Q: What does r2SCAN+rVV10 give for Pt7Te (I4/mmm)?
A: The magnetization M is 0.00 μB/atom.

Task: estimate the a hydrogen-like model (on r2SCAN's band mass) result for interstitial H in spinel CdGa2O4 (Fd-3m) (remark: a hydrogen-like estimate).
Answer: donor ionisation energy (EC − ED) 0.03 eV and trap depth of the deepest defect level, relative to the nearest band edge 0.03 eV

Task: estimate the r2SCAN+rVV10 result for Cs₂CuTaSe₄ (Pmmn).
Answer: ΔEf -1.16 eV per atom

Q: What does r2SCAN+rVV10 give for (H₂S)(As₄S₄) (P-1) (spin-unpolarized)?
A: The cell volume per atom is 22.8 Å³/atom.

Task: estimate the r2SCAN+rVV10 result for ordered K₀.₅Na₀.₅BiTe₂ (R-3m).
Answer: modulus of rigidity 18 GPa and tensile modulus 46 GPa

Q: What does G0W0 from r2SCAN (with r2SCAN's spin-orbit coupling added) give for CsBa₂AgHg₂Te₂Se₂F₂ (Cm)?
A: The computed minimum direct band gap (G0W0+SOC) is 2.28 eV and the computed difference between the direct and fundamental band gaps (G0W0+SOC) is 0.02 eV.

Q: What does r2SCAN+rVV10 give for BiMg₇AlTe₇ (R3m)?
A: The cell volume per atom is 33.2 Å³/atom.

In the lab, Nb2O5 (Ta2O5 type) shows a formation enthalpy of -1904 kJ/mol (298 K).
Task: estimate the rev-vdW-DF2 result for Nb₂O₅ (Pbam).
Answer: ΔEf -2.77 eV per atom

Q: What does r²SCAN give for Pd₇S₂ (P-4m2) (spin-unpolarized)?
A: The calculated density is 9.08 g cm⁻³, the energy of cohesion is 3.98 eV per atom and the N(EF) is 0.901 per eV per atom.

Task: estimate the r²SCAN result for LiAgAl₂S₄ (I-4).
Answer: ΔEf -1.19 eV per atom

Task: estimate the r²SCAN result for the (11-21) surface plane of Fe₃GaGe₂ (P6/mmm).
Answer: workfunction 4.45 eV

Task: estimate the r²SCAN result for Sr₂CoScPO₃ (P4/nmm).
Answer: ΔEf -2.60 eV per atom

Q: What does HSE give for GdLuGaAlO₆ (P2₁)?
A: The ion-clamped dielectric constant is 3.92, the lowest Γ-point optical vibrational wavenumber is 91 cm⁻¹ and the highest Γ-point phonon frequency including LO–TO splitting is 717 cm⁻¹.

Task: estimate the r²SCAN result for Cu3Sc2InO6 (P63/mcm).
Answer: cell volume per atom 13.1 Å³/atom

Q: What does r²SCAN give for Lu₇TiPt₁₆Cu₈ (P4/mmm)?
A: The B0 is 176 GPa.

Q: What does r2SCAN+rVV10 give for Ba₅Sb₂P (C2/c)?
A: The calculated density is 4.70 g cm⁻³, the energy above the convex hull of competing phases is 59 meV atom⁻¹, the energy of cohesion is 3.73 eV per atom and the N(EF) is 0.04 per eV per atom.

Q: What does r2SCAN+rVV10 give for the (010) surface plane of GeSiS₃ (Pc)?
A: The ionization potential (semilocal DFT) is 5.18 eV and the semilocal EA is 3.31 eV.

Q: What does r²SCAN give for SrPt3O6 (Immm)?
A: The cell volume per atom is 11.8 Å³/atom.

Task: estimate the r2SCAN+rVV10 result for ordered CdSn₀.₅Si₀.₅As₂ (I-4).
Answer: magnetization M 0.00 μB/atom

Task: estimate the r²SCAN result for the (213) surface plane of ScRh₂Sb (I4/mmm).
Answer: workfunction 3.56 eV

Experiment gives TiAl3 (tI8, I4/mmm) a shear modulus of 93 GPa (polycrystal, average of single-crystal constants). Experiment gives TiAl3 (I4/mmm) a Young's modulus of 215 GPa.
Q: What does r²SCAN give for TiAl3 (R-3m)?
A: The modulus of rigidity is 69 GPa and the tensile modulus is 170 GPa.

Task: estimate the r²SCAN result for Y6MoSb2 (P-62m) (no spin).
Answer: cell volume per atom 28.1 Å³/atom

Q: What does r²SCAN give for the (0001) surface of Mg3Pt (P63/mmc)?
A: The workfunction is 3.36 eV.

As measured, NiO (Fm-3m) has a volume of 9.12 Å³/atom (diffraction).
Q: What does r2SCAN+U give for NiO (P6₃/mmc)?
A: The cell volume per atom is 9.2 Å³/atom.